First-principles data

We ran r2SCAN meta-GGA on orthorhombic strontium zirconium trioxide in Pnma (shear strain of +4.5% between the [010] and [100] directions) and found that its E_strained − E_unstrained is 8.240 meV per atom and its shear stress is 4.219 GPa. When cubic Cr2Co in Fd-3m is calculated with DFT-LDA, the V/N is 10.8 A^3/atom. We ran SevenNet-0 (machine-learned potential) on Cs3AsO4 in P63 and found that its ΔH_f is -1.67 eV per atom. In the lab, Cs3AsO4 (phase not stated) shows a formation enthalpy of -1668.5 kJ/mol (298.15 K). We ran PET-MAD-S 1.6 (machine-learned potential) on cubic dipotassium hexafluorotitanate in Fm-3m and found that its V/N is 15.4 A^3/atom. Experiment gives K2TiF6 (P-3m1) a volume of 14.63 Å³/atom (diffraction). We ran PET-MAD-S 1.6 (machine-learned potential) on tetragonal HfNb2N in P4/nmm and found that its V/N is 15.0 A^3/atom. When LaPtGe2Sn in I4mm is calculated with DFT (PBEsol), the lowest optical phonon frequency at Γ (imaginary shown as negative) is 57.91 1/cm. When rhombohedral PbIn4P4Se in R3m (cell parameters taken from CdIn4P4Se) is calculated with r2SCAN meta-GGA, the lowest optical phonon frequency at Γ (imaginary shown as negative) is -35.92 1/cm. When WNi3Mg2 in P4/mmm is calculated with DFT-LDA, the bulk modulus K is 148 GPa. We ran DFT-LDA on trigonal CaMn2P2 in P-3m1 and found that its net magnetic moment μ is 0.81 μ_B/atom. We ran MVS on monoclinic MgHg5S5Se in Cm and found that its average electron effective mass is 0.13 mₑ. We ran DFT (PBEsol) on tetragonal Ta3Al2 in P4/mbm and found that its near-Fermi-level density of states (DOS, window half-width ≈ 0.2 eV) is 0.312 states/eV per atom, its modulus of rigidity (Hill average) is 116.1 GPa, its aggregate Young's modulus Y (VRH) is 288.0 GPa, its second-order elastic constant C11 is 328.6 GPa, its second-order elastic constant C12 is 111.0 GPa and its second-order elastic constant C13 is 126.9 GPa. We ran DFT (PBEsol) on tetragonal WMo2Al in P42/mmc and found that its ΔH_f is -0.19 eV per atom. We ran PET-OMat-S (machine-learned potential) on orthorhombic ScCu2Si2 in Fmmm and found that its highest zone-center phonon frequency of the computed cell is 502.1 1/cm. When rhombohedral KAlSbH in R3m is calculated with r2SCAN+D4, the mean high-frequency relative permittivity is 6.072, the direction-averaged n(0) is 2.464 and the extraordinary minus ordinary refractive index is -0.625. When trigonal CaAg2Se2 in P-3m1 is calculated with HSE06 hybrid DFT, the average electron effective mass is 0.15 mₑ. We ran DFT (PBEsol) on rhombohedral ZnAlInTiO6 in R3 and found that its directional harmonic mean hole mass ⟨1/m_h*⟩⁻¹ is 1.718 mₑ, its modulus of rigidity (Hill average) is 64.77 GPa, its aggregate Young's modulus Y (VRH) is 173.1 GPa, its second-order elastic constant C11 is 300.0 GPa, its second-order elastic constant C12 is 154.9 GPa and its second-order elastic constant C13 is 103.0 GPa. We ran HSE06 hybrid DFT on monoclinic CaAu2SiSTe3 in Cm and found that its average electron effective mass is 0.14 mₑ. We ran r2SCAN+SOC on hexagonal AuZn5 in P-62m (at a pressure of 10 GPa) and found that its V/N is 13.4 A^3/atom. We ran r2SCAN-L on triclinic Cu2InScSe3S in P1 and found that its calculated minimum direct energy gap is 1.088 eV. We ran MACE-MPA-0+D3(BJ) (machine-learned potential) on monoclinic Mg2Zn3Se3Te2 in Cm and found that its bulk modulus K is 51 GPa. We ran DFT (PBEsol) on trigonal CaAl2C2 in P-3m1 and found that its average electron effective mass is 0.38 mₑ. When orthorhombic K2CaH3F in Immm (ε_biax = -1% in the (001) plane) is calculated with PET-MAD-S 1.6 (machine-learned potential), the E_strained − E_unstrained is 0.910 meV per atom and the average in-plane stress (σ_xx + σ_yy)/2 (tensile > 0) is -0.754 GPa. When trigonal BaCaAu2Bi2 in P-3m1 (cell parameters taken from BaCaAu2Sb2) is calculated with DFT (PBEsol) (remark: without LO-TO splitting), the maximum zone-center phonon frequency (no LO-TO splitting) is 191 1/cm. When tetragonal Hg5S2Se2Te in I-4m2 is calculated with r2SCAN meta-GGA, the ΔH_f is -0.22 eV per atom.